Simulation summary

| Compound | Symmetry | Case | Theory | Volume [Å³ per atom] | experimental value |
|---|---|---|---|---|---|
| tetragonal NH4ICl2 | P-421m, tetragonal | - | r²SCAN+D4 | 18.5 | - |
| TbMo6As2S6 | R-3 | - | r2SCAN meta-GGA | 18.6 | - |
| Na2YbHgAs2 | Pmc21 | - | r2SCAN meta-GGA | 23.2 | - |
| XeCl2 | I4/mmm | - | r²SCAN+D3 | 43.4 | - |
| rhombohedral TlLaCd3Se5 | R3m, rhombohedral | - | r²SCAN+rVV10 | 29.8 | - |
| monoclinic Cs2SrCdBr6 | P21/c, monoclinic | - | r²SCAN+rVV10 | 36.5 | - |
| tetragonal SrRhSi | P4/nmm, tetragonal | - | r²SCAN+rVV10 | 24.3 | - |
| rhombohedral Y2OsBr2 | R3m, rhombohedral | nonmagnetic calculation | rev-vdW-DF2 | 27.1 | - |
| cubic Zr3TaCN3 | Pm-3m, cubic | - | r2SCAN meta-GGA | 11.9 | - |
| hexagonal Re4Tc | P63/mmc, hexagonal | - | r2SCAN meta-GGA | 14.6 | - |
| orthorhombic ThIrTe | Imm2, orthorhombic | - | r2SCAN meta-GGA | 23.6 | - |
| tetragonal NaAuF4 (sodium tetrafluoroaurate) | I4/mcm, tetragonal | - | r2SCAN meta-GGA | 13.7 | volume = 13.90 Å³/atom (diffraction) |